formula; symmetry; system; theory; remark; result; experiment
ErMoB3; P21/m; -; r²SCAN; -; volume 11.3 Å³ per atom; volume 11.31 Å³/atom (diffraction)
Li18Ta17ReO36; Amm2; -; r²SCAN; the magnetic order is undecided; net moment 0.03 μB per atom; -
Ta2V3Mn(01-15) slab; R-3m; ISPIN = 1; GGA-PBEsol; -; work function 4.13 eV; -
Ba3SrMo4O16; P1; -; HSE; -; energy of formation -2.57 eV per atom; -
PtCd7Si8As4P12; P1; -; r²SCANh; -; "density 4.57 g/cm³; energy above competing phases 65 meV/atom"; -
Zn2Sn2As3P(20-1) slab; C2; -; r²SCAN; may be polar; surface energy 0.85 J/m²; -
ramsdellite TiO2; Pnma; ISPIN = 1; r²SCAN+U; -; volume 11.4 Å³ per atom; TiO2 (Pnma): volume 11.43 Å³/atom (diffraction)
Bi2MnSe4; C2/m; -; r²SCAN+rVV10, without spin-orbit coupling, averaged at 300 K, over all directions; -; mean hole mass 0.65 mₑ; -